Calculated properties

HISS gives monoclinic AlLaSSe (Pm, monoclinic) (+1.6% biaxial strain in the (001) plane, other dimensions held) a computed lowest direct bandgap of 1.673 eV, a strain energy E_s of 5.806 meV atom⁻¹ and an average in-plane normal stress (+ tensile, − compressive) of 2.386 GPa.
HISS+SOC predicts that rhombohedral As5B2Ga3 (R3m, rhombohedral) has a computed lowest direct bandgap of 0.945 eV.
GW (G0W0 from HSE06) predicts that monoclinic O3Sb2 (P21/c, monoclinic) (-2.4% biaxial strain in the (010) plane) has a computed lowest direct bandgap of 3.911 eV. In experiments on unstrained O3Sb2 (orthorhombic, Pccn), the optical gap is 3.3 eV.
LDA predicts that trigonal As2F2O6Ti (P-3, trigonal) (on the lattice of TiP2O6F2) has a computed lowest direct bandgap of 3.361 eV.
HSE06+D3 predicts that orthorhombic BrS (Aea2, orthorhombic) has a computed lowest direct bandgap of 3.536 eV.
LDA predicts that Ba3OTe2 (P-3m1) has a computed lowest direct bandgap of 1.547 eV.
LDA predicts that tetragonal BaFMgP (P4/nmm, tetragonal) has a computed lowest direct bandgap of 1.629 eV.
rev-vdW-DF2 predicts that rhombohedral Cs3CuRb2Sb2 (R-3m, rhombohedral) (+4.5% shear strain between [0001] and [11-20]) has a computed lowest direct bandgap of 1.099 eV.
r²SCAN gives GaAlN2 (P4/nmm) (at 8 GPa) a computed lowest direct bandgap of 3.158 eV.
HISS predicts that PdF4 (Fdd2) has a computed lowest direct bandgap of 3.977 eV.
HSE predicts that Na2Al2SSe3 (C2) has a computed lowest direct bandgap of 3.902 eV.
HSE predicts that tetragonal Ag2AlBSe4 (I-4, tetragonal) has a computed lowest direct bandgap of 2.429 eV.
HSE gives ScAl3N4 (Pm) (+3% biaxial strain in the (100) plane) a computed lowest direct bandgap of 4.369 eV.
r²SCAN gives stishovite (O2Si) (P42/mnm, tetragonal) a computed lowest direct bandgap of 6.512 eV. Experimentally, it has an optical gap of 8.75 eV (single crystal, 290 K, optical absorption threshold).
SOGGA11-X gives rhombohedral HSe2Ta (R3m, rhombohedral) a computed lowest direct bandgap of 4.280 eV.
r²SCAN predicts that Al2SSe2 (Cm) (on the lattice of Ga2SSe2) has a computed lowest direct bandgap of 1.794 eV.
GGA-PBEsol predicts that orthorhombic Pb3SSe2SnTe (Pmm2, orthorhombic) (remark: doubtful: the gap is so narrow that the bands may be crossed or inverted) has a computed lowest direct bandgap of 0.123 eV.
evGW@r2SCAN predicts that Mg5CdZn2O8 (P4/mmm) has a computed lowest direct bandgap of 5.395 eV.
r2SCAN+rVV10 predicts that orthorhombic Cd2OSe (Fdd2, orthorhombic) (on the lattice of Mn2OSe) has a computed lowest direct bandgap of 0.673 eV.
HSE predicts that monoclinic GeLi2S2Se2Sr (C2, monoclinic) (+2% biaxial strain in the (001) plane, other dimensions held) has a computed lowest direct bandgap of 2.635 eV.
HSE gives rhombohedral NaRhSe2 (R-3m, rhombohedral) (on the lattice of NaRhS2) a computed lowest direct bandgap of 1.989 eV.
TASK predicts that monoclinic Bi2O7Te2 (C2/m, monoclinic) (-1% uniaxial strain along [100]) has a computed lowest direct bandgap of 4.150 eV.
TASK predicts that tetragonal SSeSnSr (P4/mmm, tetragonal) has a computed lowest direct bandgap of 0.620 eV.
DD-r2SCANH predicts that tetragonal Ag2BGaS4 (I-4, tetragonal) has a computed lowest direct bandgap of 3.259 eV.